We ran PET-OMat-S (machine-learned potential) on InGaAlP3 (P3m1) ((10-10) biaxial strain, ε = +1%) and found that its total energy per atom referenced to zero strain is 2.024 meV atom⁻¹ and its mean in-plane normal stress in the tension-positive convention is 1.418 GPa. We ran rev-vdW-DF2 on HfSi3C3Sn (P3m1) and found that its enthalpy of formation is 0.00 eV atom⁻¹. We ran PBEsol on PtTiN2 (R-3m) and found that its volume is 10.3 Å^3/atom. When antifluorite sodium selenide (+2% equibiaxial strain in (110), other strain components zero) is calculated with HSE06@PBE, the calculated energy gap is 2.80 eV. We ran SCAN on Sr2RuSnO6 (I4/m) (remark: doubtful: it includes the strain energy of another functional's geometry) and found that its enthalpy of formation is -2.22 eV atom⁻¹. We ran PBE on Cs2Pb2Br3I3 (Pmmm) (at 1 GPa) and found that its calculated energy gap is 1.00 eV. As measured, Cs2Pb2Br3I3 (alloy, Pnma) has a band gap of 2.17 eV (film, 295 K, optical absorption). When Al7P3Sb4 (Imm2) is calculated with PET-OMat-S (machine-learned potential), the enthalpy of formation is -0.29 eV atom⁻¹. When MgNiF4 (Cmmm) is calculated with HSE06, the calculated energy gap is 6.19 eV.